Na2Cu2ZrS4 (space group C2/m, No. 12) was studied in HSE06 hybrid DFT, where its volume per atom equals 18.7 Å³/atom.

Within r2SCAN meta-GGA, Ag3Tl7 (space group P6_3mc, No. 186) is found to have a volume per atom of 26.1 Å³/atom.

RhSi (space group Pnma, No. 62) was studied in r2SCAN+rVV10, where its volume per atom equals 13.6 Å³/atom. Experimentally, RhSi (P21/c) has a volume of 13.04 Å³/atom (diffraction).

Within r2SCAN meta-GGA, PaSi3 (space group Pm-3m) is found to have a volume per atom of 17.3 Å³/atom.

Within r2SCAN+rVV10, Tl2PoBr6 (space group Fm-3m, No. 225) is found to have a volume per atom of 33.4 Å³/atom.

Li2MgSi (space group P6_3/mmc, No. 194) was studied in r2SCAN meta-GGA, where its volume per atom equals 18.1 Å³/atom.

LiBeBr3 (space group C2/m, No. 12) was studied in r2SCAN+rVV10, where its volume per atom equals 22.5 Å³/atom.

Within r2SCAN meta-GGA, Hf2SiAs3 (space group P-4m2, No. 115) is found to have a volume per atom of 18.1 Å³/atom.

LiRuIn2 (space group F-43m, No. 216) was studied in r2SCAN meta-GGA, where its volume per atom equals 17.2 Å³/atom. As measured, LiRuIn2 (Fm-3m) has a volume of 16.69 Å³/atom (diffraction).

ordered Cs0.5Li0.5Br (space group P4/nmm, No. 129) was studied in r2SCAN meta-GGA, where its volume per atom equals 33.4 Å³/atom.

BiCuTe3 (space group R3m, No. 160) was studied in GGA-PBE, where its volume per atom equals 31.1 Å³/atom.

Within r2SCAN meta-GGA, CaBe2Si2 (space group I4/mmm, No. 139) is found to have a volume per atom of 15.1 Å³/atom.